When wurtzite MgTe (P63mc) (-3.6% biaxial strain in the (0001) plane) is calculated with PBEsol, the strain normal to the (0001) plane is 3.271 %.
When W$_{4}$SSe$_{7}$ (P3m1) (+2% biaxial strain in the (0001) plane) is calculated with PET-OMAD-S+D3(BJ) (machine-learned potential), the volume is 19.1 Å³/atom.
When ZnHF (F$\bar{4}$3m) is calculated with PET-OMat-S (machine-learned potential), the lowest optical phonon at the zone centre (negative if imaginary) is 132.9 cm⁻¹.
When CdSiN$_{2}$ (R3m) is calculated with PET-MAD-S 1.6 (machine-learned potential), the volume is 12.1 Å³/atom.
When WMoIrCoCu$_{4}$ (Amm2) (-1% biaxial strain in the (001) plane) is calculated with r2SCAN, the density of states within about 0.2 eV of the Fermi level is 0.904 states/eV per atom, the energy relative to the unstrained cell is 2.552 meV/atom and the mean in-plane stress, positive in tension is -2.886 GPa.
When unstrained FeB (Pnma) is measured, the ordered moment is 1.1 μB (for Fe, 4 K, magnetisation). We ran PBEsol on beta-FeB (Pnma) (+1.6% biaxial strain in the (001) plane) and found that its density of states within about 0.2 eV of the Fermi level is 0.800 states/eV per atom, its spin polarisation near the Fermi level is -74.44 %, its largest spin moment on one atom is 1.206 μB, its energy relative to the unstrained cell is 6.200 meV/atom and its mean in-plane stress, positive in tension is 8.292 GPa.
When AlGa$_{5}$P$_{6}$ (Cm) is calculated with PBEsol, the theoretical smallest direct gap is 1.692 eV.
We ran r2SCAN+D3(BJ) on Zr$_{2}$TiSSe$_{5}$ (Cm) (+2% uniaxial strain along [010]) and found that its volume is 24.2 Å³/atom.
We ran PBE on YGa$_{2}$ (P6/mmm) and found that its density of states within about 0.2 eV of the Fermi level is 0.441 states/eV per atom and its mean Fermi velocity is 6.166 10⁵ m/s.
When Ti4CN3 (C2/m) is calculated with PET-OMat-S (machine-learned potential), the lowest optical phonon at the zone centre (negative if imaginary) is 193.9 cm⁻¹.
When VZrTiN$_{3}$ (P3m1) is calculated with PET-OMat-S (machine-learned potential), the volume is 10.2 Å³/atom.
We ran PET-OMat-S+D3(BJ) (machine-learned potential) on ScCl3 (R-3) (+4.5% biaxial strain in the (0001) plane, other dimensions held) and found that its lowest optical phonon at the zone centre (negative if imaginary) is 70.49 cm⁻¹.
We ran SCAN on TaTiRu$_{3}$Co$_{3}$ (P4mm) (remark: doubtful: it includes the strain energy of another functional's geometry) and found that its formation energy is -0.14 eV/atom.
When rhombohedral CsGeCl$_{3}$ (R3m) (on the lattice of CsGeBr3) is calculated with PBEsol, the elastic constant C33 is 9.07 GPa, the elastic constant C44 is 7.03 GPa, the longitudinal speed of sound in a polycrystal is 1.899 km/s, the transverse speed of sound in a polycrystal is 1.242 km/s and the elastic Debye temperature is 126.3 K.
We ran PBEsol on TiZr$_{2}$S$_{3}$Se$_{3}$ (P3m1) (remark: doubtful: it includes the strain energy of another functional's geometry) and found that its formation energy is -1.39 eV/atom.
We ran PBE on L11 PtCu (R-3m) (+0.5% biaxial strain in the (0001) plane) and found that its volume is 14.2 Å³/atom.